DFT results

According to r²SCAN, SrZn2AlGe (space group I4mm) has a resistivity from phonons at 300 K (in the basal plane) of 13.89 μΩ cm, a resistivity from phonons at 300 K (along c) of 35.10 μΩ cm, an electron-phonon coupling constant λ of 0.323 and an electrons' mean free path at 300 K of 12.59 nm.

According to HSE06, IrAg3 (space group Cmmm) has a calculated band gap of 0.00 eV.

According to PBEsol+DMFT, Nb4N5 (space group I4/m) (-1.6% biaxial strain in the (001) plane) has a largest lasting moment of a d shell in the paramagnet of 0.000 μB, a largest instantaneous moment of a d shell of 1.551 μB and a mass enhancement of the quasiparticles of 1.065.

According to PBEsol, CsNa2O8P2Sc (space group P-3m1, trigonal) has a lowest optical phonon at the zone centre (negative if imaginary) of -132.1 cm⁻¹, a mean electronic relative permittivity of 3.043, a long-wavelength refractive index (mean over directions) of 1.744 and a birefringence (extraordinary less ordinary index) of -0.026.

According to r²SCAN, H2I4NaRb (space group I222, orthorhombic) has a volume of 36.2 Å³/atom.

At the PET-MAD-S 1.6+D3(BJ) (machine-learned potential) level, gold bismuth tungsten oxide (AuBiW2O8) (space group P-1, triclinic) shows a lowest optical phonon at the zone centre (negative if imaginary) of -29.54 cm⁻¹.

At the HSE06 level, the Ca-Cd-Bi compound Ca2CdBi2 (space group Cmc21, orthorhombic) (using the Sr2CdBi2 cell parameters) shows a calculated smallest direct gap of 0.313 eV.

According to MACE-MPA-0 (machine-learned potential), BCo2GeY (space group I4mm, tetragonal) has a lowest optical phonon at the zone centre (negative if imaginary) of 136.1 cm⁻¹.

At the optB88-vdW level, S2Te2TiW (space group P3m1, trigonal) shows a volume of 22.8 Å³/atom.

At the PBEsol level, Al3PAsSb (space group P3m1) shows a mean electron mass of 0.33 m_e.

At the HSE06 level, hcp Ba (space group P63/mmc) (started as Cmcm) (remark: doubtful) shows a mean Fermi velocity of 3.505 10⁵ m/s.

At the LAK level, In4AsSb3 (space group Amm2) (remark: doubtful: it includes the strain energy of another functional's geometry) shows an energy of formation of -0.33 eV/atom.

At the r²SCAN level, C2Ge3Sn3 (space group R3m, rhombohedral) shows a lowest optical phonon at the zone centre (negative if imaginary) of -29.59 cm⁻¹.

At the SG4 level, the Cs-Rb-Bi compound CsRb2Bi (space group Fm-3m, cubic) shows a volume of 45.8 Å³/atom.

At the PET-OMat-S (machine-learned potential) level, Nb5Mo3 (space group P4/mmm) shows a lowest optical phonon at the zone centre (negative if imaginary) of 48.45 cm⁻¹.

At the r2SCAN+D3(BJ) level, indium aluminum sulfide (In3AlS6) (space group Cm, monoclinic) shows a volume of 22.4 Å³/atom.

At the r2SCAN+D4 level, Se3TeZn4 (space group I-42m, tetragonal) shows an energy of formation of -0.75 eV/atom.

In the lab, BaC2MgO6 (R-3c) shows a bulk modulus of 66.2 GPa (single crystal, single-crystal X-ray diffraction in a diamond-anvil cell). At the MACE-MPA-0+D3(BJ) (machine-learned potential) level, BaC2MgO6 (space group R-3, rhombohedral) shows a bulk modulus of 70 GPa.

At the r²SCAN level, Cu2ZnI4 (space group P-42m) shows a static permittivity of 6.8.

According to r²SCAN, gallium carbide (Ga4C3) (space group R-3m, rhombohedral) (biaxially strained by +0.8% in the (0001) plane) has an energy relative to the unstrained cell of 2.007 meV/atom and a mean in-plane stress, positive in tension of 3.214 GPa.

At the PBEsol level, Ag8Al (space group I4/mmm) shows an energy of formation of -0.05 eV/atom.

At the PET-OMAD-S (machine-learned potential) level, In3AlSbN3 (space group Pmm2) shows a shear modulus (Hill average) of 37.37 GPa, a Young's modulus (Hill average) of 99.60 GPa, a Poisson's ratio (Hill average) of 0.333, a longitudinal speed of sound in a polycrystal of 4.886 km/s, a transverse speed of sound in a polycrystal of 2.447 km/s and an elastic Debye temperature of 313.0 K.

At the PBEsol level, lithium zirconium oxide (Li2ZrO3) (space group C2/c, monoclinic) shows a lowest optical phonon at the zone centre (negative if imaginary) of 98.54 cm⁻¹, a mean lattice thermal conductivity at 300 K of 10.14 W/(m K) and a mean lattice thermal conductivity at 300 K with a single isotope of each element of 10.31 W/(m K).

At the HSE06 level, Li2Hg2TeSe (space group C2/m) shows a volume of 27.0 Å³/atom.